Calculated properties

DFT (LDA) run on Mn4GeS8 (No. 216), (001) facet, 9.3 Å thick layer (remark: doubtful: it includes the strain energy of another functional's geometry) finished: surface energy γ = 0.47 J/m^2
PET-OMat-S (machine-learned potential) run on RhPtGe (No. 216) finished: VRH shear modulus G = 65.73 GPa, E_VRH = 175.4 GPa, elastic stiffness c11 = 316.2 GPa, elastic stiffness c12 = 105.9 GPa, elastic stiffness c44 = 47.53 GPa, Poisson's ratio ν_H in the Hill approximation = 0.334
DFT (PBEsol) run on Al5N4As (No. 8), neutral vacancy on the aluminum sublattice (next to 3 N), 30 atoms/cell finished: near-Fermi-level density of states (DOS, window half-width ≈ 0.4 eV) = 0.182 states/eV per atom
DFT (r2SCAN) run on Ti3Cu2Ga (No. 123), (110) facet, 7.9 Å thick layer finished: near-Fermi-level density of states (DOS, window half-width ≈ 0.2 eV) = 1.207 states/eV per atom
hybrid DFT (HSE06) run on GdFe2B2 (I4/mmm), (101) surface, 13.4 Å film finished: calculated bandgap energy = 0.00 eV
hybrid DFT (HSE06) run on In3GaAs4 (No. 156) finished: calculated max. energy gap near E_F = 0.324 eV, calculated gap between the highest occupied and lowest unoccupied levels = 0.324 eV [measured: In0.75Ga0.25As (alloy, F-43m): band gap 0.57 eV (12 K, band-to-band photoluminescence peak)]
hybrid DFT (HSE06) run on Ti2MoPt (No. 123) finished: calculated bandgap energy = 0.00 eV
PET-OMAD-S (machine-learned potential) run on HfZrTi2As2 (No. 63) finished: VRH shear modulus G = 60.45 GPa, E_VRH = 157.2 GPa, highest Γ-point phonon frequency of the simulation cell = 332.3 cm^-1, energy of mixing ΔE_mix (reference states: ZrTiAs and HfTiAs, both in space group I4/mmm) = 0.329 meV per atom, Poisson's ratio ν_H in the Hill approximation = 0.300, aggregate compressional wave velocity V_P = 5.028 km s⁻¹